First-principles data

GGA-PBEsol predicts that monoclinic Sn4Se5S3 in Cm (+2% (010) biaxial strain) has a mean atomic volume of 26.0 Å3/atom. GFN1-xTB (tight binding) predicts that monoclinic W2Mo2SSe7 in Cm (+1.5% (100) biaxial strain) has a mean atomic volume of 19.5 Å3/atom. GGA-PBEsol predicts that tetragonal HfV2WN2 in P4mm has a mean atomic volume of 11.5 Å3/atom. MACE-MPA-0+D3(BJ) (machine-learned potential) gives trigonal InGa3Te4 in P3m1 (+3% (0001) biaxial strain) a mean atomic volume of 31.9 Å3/atom. EAM (force field) gives B33 ZrNi (remark: doubtful: it relaxed to a cell whose proportions differ from the given one's by over 8%) a mean atomic volume of 15.8 Å3/atom. As measured, it has a volume of 16.65 Å³/atom (diffraction). GGA-PBE predicts that tetragonal Rb2PbSnCl6 in P4/mmm has a mean atomic volume of 36.1 Å3/atom. GGA-PBE gives orthorhombic TbCrB4 in Pbam a mean atomic volume of 9.8 Å3/atom. PET-OMAD-S (machine-learned potential) predicts that monoclinic ZrSi2N4 in Cc has a mean atomic volume of 10.7 Å3/atom. GGA-PBEsol predicts that tetragonal Cs2SnPbI6 in P4/m has a mean atomic volume of 46.3 Å3/atom. PET-OMat-S (machine-learned potential) predicts that Ni2Cu2CdGe in P-6m2 has a mean atomic volume of 13.4 Å3/atom. PET-OMat-S+D3(BJ) (machine-learned potential) predicts that In3GaSe3S in P3m1 (-1.2% biaxial strain in the (0001) plane) has a mean atomic volume of 26.9 Å3/atom. LDA gives monoclinic Y6ScInN8 in C2/m a mean atomic volume of 13.4 Å3/atom. PET-MAD-S 1.6 (machine-learned potential) gives cubic Cs2AuAsF6 in Fm-3m a mean atomic volume of 18.7 Å3/atom. GGA-PBE predicts that Li3VTe3S in R3m has a mean atomic volume of 33.3 Å3/atom. MACE-MPA-0 (machine-learned potential) predicts that monoclinic CuZr in Cm has a mean atomic volume of 17.8 Å3/atom. SevenNet-0 (machine-learned potential) gives LiNbO3-type LiTaO3 a mean atomic volume of 10.9 Å3/atom. Experiment gives LiTaO3 (R3c) a volume of 10.56 Å³/atom (diffraction). SevenNet-l3i5 (machine-learned potential) gives triclinic YInAl6O12 in P1 a mean atomic volume of 11.1 Å3/atom. GGA-PBEsol predicts that trigonal HfNb2N3 in P-3m1 (pressure: 2.5 GPa) has a mean atomic volume of 10.7 Å3/atom. PET-MAD-S 1.6+D3(BJ) (machine-learned potential) predicts that orthorhombic Zr2SiGeO8 in Pmmm (-1% (010) biaxial strain) has a mean atomic volume of 10.6 Å3/atom. GGA-PBE gives trigonal CoPd in P3m1 (-1% (11-20) biaxial strain) a mean atomic volume of 13.2 Å3/atom. GGA-PBEsol predicts that monoclinic ZrSe2 in P21/c has a mean atomic volume of 22.7 Å3/atom. GGA-PBE predicts that rhombohedral HfAlC2 in R-3m has a mean atomic volume of 11.3 Å3/atom. GGA-PBE predicts that BaMnPd3B in Pnma has a mean atomic volume of 18.1 Å3/atom. AM05 predicts that tetragonal LaCuOSe in P4/nmm (-0.5% (110) biaxial strain) has a mean atomic volume of 17.6 Å3/atom. As measured, unstrained LaCuOSe (P4/nmm) has a volume of 18.19 Å³/atom (diffraction).